| crystal | symmetry | functional | result | observed |
|---|---|---|---|---|
| SrBi2O6 | P-31m | HSE | calculated direct gap Eg^dir 2.91 eV | - |
| cubic rubidium sodium rhodium fluoride Rb2NaRhF6 | Fm-3m | HSE | calculated direct gap Eg^dir 4.52 eV | - |
| orthorhombic rubidium potassium barium phosphide RbK2Ba3P3 | Amm2 | HSE | calculated direct gap Eg^dir 1.27 eV | - |
| Cs2PtI6 | Fm-3m | HSE | calculated direct gap Eg^dir 1.18 eV | optical gap 1.3 eV (powder, UV-vis-NIR with integrating sphere) |
| Na5AgTe3 | I-4m2 | HSE | calculated direct gap Eg^dir 2.30 eV | - |
| tetragonal thallium aluminum selenide TlAlSe2 | I4/mcm | HSE | calculated direct gap Eg^dir 1.11 eV | - |
| Ra2ZnN2 | I4/mmm | HSE | calculated direct gap Eg^dir 1.14 eV; calculated band gap including spin-orbit coupling 0.97 eV | - |
| rhombohedral potassium yttrium sulfide KYS2 | R-3m | HSE | calculated direct gap Eg^dir 4.10 eV | - |
| orthorhombic TaO2I | Imm2 | HSE | calculated direct gap Eg^dir 1.63 eV | - |
| orthorhombic potassium nickel telluride K2NiTe2 | Immm | HSE | calculated direct gap Eg^dir 2.24 eV | - |
| tetragonal Tl2HgSiTe4 | I-42m | HSE | calculated direct gap Eg^dir 1.03 eV | - |
| orthorhombic Ga5P3Se2S | Pmm2 | HSE | calculated direct gap Eg^dir 2.39 eV; D_calc 4.30 g cm⁻³; formation energy ΔEcp relative to the most competing phases 8 meV per atom | - |